Calculated properties

compound & symmetry & system & theory & remark & result & measured \\
\hline
ilmenite nickel titanate & R-3, #148 & -1.5% uniaxial strain along [0001] & r²SCAN+rVV10 & not the ground state & volume per atom 10 A^3/atom & unstrained NiTiO3 (R-3): volume 10.11 Å³/atom (diffraction) \\
tetragonal RbAuC2 & P4/mmm, #123 & -3% uniaxial strain along [001] & r²SCAN & - & mean transverse strain ε_trans 0.038 % & - \\
trigonal Li2BaSe2 & P-3m1, #164 & - & PBEsol & - & E_form -1.5 eV atom⁻¹ & - \\
rhombohedral La2GeTiO6 & R-3, #148 & - & MACE-MPA-0 (machine-learned potential) & - & volume per atom 14 A^3/atom & - \\
monoclinic BiAsTe2S & P2/m, #10 & - & HSE03 & - & theoretical band gap 0.6 eV & - \\
monoclinic Bi2AsSe & C2/m, #12 & - & PBEsol & - & mean density of states in a window of roughly ±0.4 eV centred on EF 0.457 states/eV per atom & - \\
trigonal HfSnS4 & P-3m1, #164 & - & r²SCAN+D3(BJ) & - & crystal density 5.217 g/cm^3; nearest-neighbor distance averaged over all atoms 2.551 angstrom; a-axis lattice constant 3.639 angstrom; cell length c 11.81 angstrom; average Sn-site bond length (6 nearest neighbors) 2.563 angstrom & - \\
tetragonal Rb2KTcO4 & I-4, #82 & at 5 GPa & PBEsol & - & lowest q = 0 optical phonon frequency ν_opt (minus sign if imaginary) 80.65 cm⁻¹ & - \\